We ran LDA on a Sn dopant on a Ga site (site 2 of 3) in Ga3AlO6 (#146) (substituted fraction x = 1/12) and found that its calculated width of the largest electronic gap close to EF is 2.680 eV and its calculated HOMO-LUMO gap is 0.000 eV. In the lab, Al0.5Ga1.5O3 (alloy, monoclinic beta, C2/m) shows a band gap of 5.15 eV (film, XPS energy loss onset).

We ran HSE06 on a F dopant on an O site (site 3 of 3) in SbPO5 (#15) (substituted fraction x = 1/20) and found that its calculated width of the largest electronic gap close to EF is 2.727 eV, its calculated HOMO-LUMO gap is 1.104 eV and its largest local spin magnetic moment μ_spin is 0.302 μB.

We ran PBEsol0 on Ge3Si3N8 (#5) and found that its calculated width of the largest electronic gap close to EF is 5.290 eV and its calculated HOMO-LUMO gap is 5.290 eV.

We ran PBE on Cd substituting for Al (site 3 of 7) in GaAl7As4Sb4 (Cm) (7.14% Cd) and found that its calculated width of the largest electronic gap close to EF is 0.234 eV and its calculated HOMO-LUMO gap is 0.000 eV.

We ran r2SCAN+D3(BJ) on a Ga dopant on a Sn site in SnPtS2Se2 (#156) (substituted fraction x = 1/4) and found that its calculated width of the largest electronic gap close to EF is 0.604 eV and its calculated HOMO-LUMO gap is 0.000 eV.

We ran PBE0@PBE on a neutral Sn antisite on the Ge site in Cd2SnGeO6 (#146) (40-site supercell) and found that its calculated width of the largest electronic gap close to EF is 3.368 eV and its calculated HOMO-LUMO gap is 3.368 eV.

When a neutral Se-on-Mo antisite (next to 3 S and 3 Se) in Mo2SSe3 (P3m1) (24-atom cell) is calculated with GFN1-xTB (tight binding) (remark: doubtful: it relaxed to a cell whose proportions differ from the given one's by over 8%), the calculated width of the largest electronic gap close to EF is 0.251 eV and the calculated HOMO-LUMO gap is 0.112 eV.

When a neutral Te vacancy (site 1 of 5) in Al7Te10 (R32) (34-atom cell) is calculated with PBE0@PBE, the calculated width of the largest electronic gap close to EF is 2.230 eV and the calculated HOMO-LUMO gap is 2.230 eV.

We ran HSE06 on MgZnO2 (#6) and found that its calculated width of the largest electronic gap close to EF is 3.365 eV and its calculated HOMO-LUMO gap is 3.365 eV. As measured, Mg0.5Zn0.5O (alloy) has a band gap of 4.5 eV (film).

When Al4C3 (C2/m) (under +1.2% of biaxial strain in the (11-20) plane) is calculated with PBEsol, the calculated width of the largest electronic gap close to EF is 1.141 eV and the calculated HOMO-LUMO gap is 1.141 eV. Measurements on unstrained Al4C3 (R-3m) find a band gap of 3.0 eV (approximate value).

When a Cl dopant on a S site in MoSSe (#160) (-3% biaxial strain in the (0001) plane (indexed on the ordered cell), 25% Cl doping) is calculated with r2SCAN+D3(BJ), the calculated width of the largest electronic gap close to EF is 1.079 eV and the calculated HOMO-LUMO gap is 0.000 eV. Measurements on MoSSe (P3m1) find an optical gap of 1.68 eV (film, 1 layer, photoluminescence).

When half-Heusler LiMgP (F-43m) is calculated with HSE06@PBE, the calculated width of the largest electronic gap close to EF is 2.207 eV and the calculated HOMO-LUMO gap is 2.207 eV. Experimentally, it has a band gap of 2.3 eV (cubic MgAgAs type (C1b, half-Heusler), powder, 300 K, UV-Vis diffuse reflectance).

We ran r2SCAN+D3(BJ) on WMoS2Se2 (#156) and found that its calculated width of the largest electronic gap close to EF is 0.951 eV and its calculated HOMO-LUMO gap is 0.951 eV. In the lab, WMoS2Se2 (alloy, P63/mmc) shows an optical gap of 1.74 eV (nanostructure, UV-Vis absorbance).

We ran PBEsol on a neutral In antisite on the Al site in ScInAlN3 (#156) (24-site supercell) and found that its calculated width of the largest electronic gap close to EF is 1.603 eV and its calculated HOMO-LUMO gap is 1.603 eV.

We ran HSE06 on Zr substituting for Sn in TiSn2S6 (P-3m1) (1 in 8) and found that its calculated width of the largest electronic gap close to EF is 1.227 eV and its calculated HOMO-LUMO gap is 1.227 eV.

When a N dopant on an O site (site 2 of 3) in thortveitite-type In2Ge2O7 (14.3% N doping) is calculated with HSE06@PBE, the calculated width of the largest electronic gap close to EF is 2.195 eV, the calculated HOMO-LUMO gap is 2.195 eV, the cell spin magnetic moment is 1 μB and the largest local spin magnetic moment μ_spin is 0.295 μB. When undoped In2Ge2O7 (C2/m) is measured, the band gap is 4.43 eV.

When the neutral S vacancy in In2S3 (#167) (30-site supercell) is calculated with PBEsol+D3 (remark: doubtful), the calculated width of the largest electronic gap close to EF is 0.709 eV and the calculated HOMO-LUMO gap is 0.709 eV. In the lab, undoped In2S3 (β, I41/amd) shows a band gap of 2.1 eV (indirect).

We ran HSE06@PBE on Au2ClBr (#109) (at a (001) biaxial strain of -2.4%) and found that its calculated width of the largest electronic gap close to EF is 2.857 eV and its calculated HOMO-LUMO gap is 2.857 eV.

When fluorite-type SrCl2 (#225) is calculated with revPBE, the calculated width of the largest electronic gap close to EF is 5.514 eV and the calculated HOMO-LUMO gap is 5.514 eV. As measured, SrCl2 (Fm-3m) has a band gap of 7.5 eV.

We ran HSE06 on a Bi dopant on a Sn site in rhombohedral K2Sn2O3 (substituted fraction x = 1/8) (remark: doubtful) and found that its calculated width of the largest electronic gap close to EF is 0.918 eV and its cell spin magnetic moment is 1 μB.

We ran PBE+D4 on a Sb dopant on a S site (site 1 of 4) in CdZn2S2Te (#156) (substituted fraction x = 1/12) and found that its calculated width of the largest electronic gap close to EF is 0.347 eV and its calculated HOMO-LUMO gap is 0.000 eV.

We ran LDA on GeSi5N8 (#82) and found that its calculated width of the largest electronic gap close to EF is 3.656 eV and its calculated HOMO-LUMO gap is 3.656 eV.

When Cu2Ga2S3Se (C2) is calculated with PBE, the calculated width of the largest electronic gap close to EF is 0.870 eV and the calculated HOMO-LUMO gap is 0.870 eV. Experiment gives CuGaS1.5Se0.5 (alloy, I-42d) an optical gap of 2.14 eV (temperature not clearly stated, probably 77 K, absorption).

When LiGaSe2 (#115) is calculated with HSE06@PBE, the calculated width of the largest electronic gap close to EF is 2.200 eV and the calculated HOMO-LUMO gap is 2.200 eV. Measurements on LiGaSe2 (Pna21) find a band gap of 3.13 eV (295 K, optical transmittance).

We ran PBE on a N dopant on an O site (site 3 of 3) in HfO2 (#18) (12.5% N doping) and found that its calculated width of the largest electronic gap close to EF is 1.883 eV and its calculated HOMO-LUMO gap is 1.183 eV. In experiments on undoped HfO2 (phase not stated), the band gap is 5.65 eV (300 K).

We ran LDA on Cl substituting for S (site 7 of 7) in W4S7Se (P3m1) (1 in 21) and found that its calculated width of the largest electronic gap close to EF is 0.280 eV and its calculated HOMO-LUMO gap is 0.000 eV.

We ran PBEsol on N substituting for C (next to 4 Si) in SnSi4C5 (I-4) (1 in 20) and found that its calculated width of the largest electronic gap close to EF is 1.549 eV and its calculated HOMO-LUMO gap is 0.000 eV.

We ran LDA on a Se dopant on a S site (site 2 of 4) in GeSb2S4 (#160) (substituted fraction x = 1/16) and found that its calculated width of the largest electronic gap close to EF is 0.235 eV and its calculated HOMO-LUMO gap is 0.235 eV.

We ran HSEsol on the neutral O vacancy (site 2 of 2) in SrMn2O4 (#15) (28-site supercell) and found that its calculated width of the largest electronic gap close to EF is 2.025 eV, its calculated HOMO-LUMO gap is 2.025 eV, its cell spin magnetic moment is 0.000 μB and its largest local spin magnetic moment μ_spin is 3.624 μB.

When the neutral Al self-interstitial in GaAlN2 (#156) (36-site supercell) is calculated with PBE0@PBE (remark: doubtful), the calculated width of the largest electronic gap close to EF is 1.734 eV.

We ran PBE on a Cd dopant on an In site (site 2 of 2) in InGaAlN3 (#8) (substituted fraction x = 1/6) and found that its calculated width of the largest electronic gap close to EF is 0.997 eV and its calculated HOMO-LUMO gap is 0.000 eV.

When Sc2InGaO6 (R3) is calculated with r²SCAN, the calculated width of the largest electronic gap close to EF is 3.981 eV and the calculated HOMO-LUMO gap is 3.981 eV.